Computed values

CdZnSSe (Pmm2, No. 25), at 0.5 GPa by LDA (VWN) => effective mass of electrons 0.09 m₀
Hf$_4$Ti$_2$C$_3$N$_3$ (Pm, No. 6) by DFT-PBE => unit cell dimension a 5.525 Å, unit-cell edge length b 3.198 Å, c-axis length 7.802 Å, mass density 10.70 g/cm³, mean nearest-neighbour distance 2.213 Å, β (conventional cell) 90.01 deg
MnVO$_4$ (Cmmm, No. 65) by DFT-PBE => electronic density of states near the Fermi level (within about 0.2 eV) 0.432 states/eV per atom, spin polarisation near the Fermi level -7.03 %, largest atomic spin magnetic moment 2.651 μ_B
In$_4$GaAlSb$_6$ (Cm, No. 8) by PET-MAD-S 1.6 (machine-learned potential) => lowest zone-center optical phonon frequency (negative if imaginary) 38.32 cm⁻¹
Fe$_9$PtPd$_2$ (P4/mmm, No. 123) by MACE-MPA-0 (machine-learned potential) => formation energy from the elements 0.02 eV/atom
tantalum(IV) sulfide (TaS$_2$) (R$\bar{3}$m, No. 166) by PBE+D3(BJ) (remark: doubtful) => c-axis Drude plasma frequency 1.729 eV; vs lab value: TaS2 (P63/mmc): plasma energy 2.98 eV (roughly, in the basal plane, from the integrated optical conductivity, on a single crystal)
alpha-PbO2-type titania, -1% biaxial strain in the (010) plane by Buckingham (force field) => V/N 9.9 A^3/atom; vs lab value: unstrained TiO2 (P42/mnm): volume 10.40 Å³/atom (diffraction)
Mn$_4$Ir$_3$RhSi$_4$ (Pm, No. 6) by DFT-PBEsol => computed E$_g$ 0.00 eV
Ge4SSe3 (Pm), -2.25% uniaxial strain along [010] by rev-vdW-DF2 => unit cell dimension a 4.470 Å, unit-cell edge length b 3.753 Å, c-axis length 10.87 Å, mass density 5.097 g/cm³, mean nearest-neighbour distance 2.533 Å, smallest first-neighbour distance of germanium 2.447 Å
TaNbC2 (C2/m) by DFT-r2SCAN => unit cell dimension a 10.49 Å, unit-cell edge length b 3.163 Å, c-axis length 5.485 Å, mass density 11.04 g/cm³, mean nearest-neighbour distance 2.229 Å, β (conventional cell) 100.0 deg
defect chalcopyrite manganese gallium sulfide, spins alternating (001) planes by DFT-PBE => largest atomic spin magnetic moment 4.251 μ_B
KMn2As2O8 (R-3) by PBE+U => formation energy from the elements -1.90 eV/atom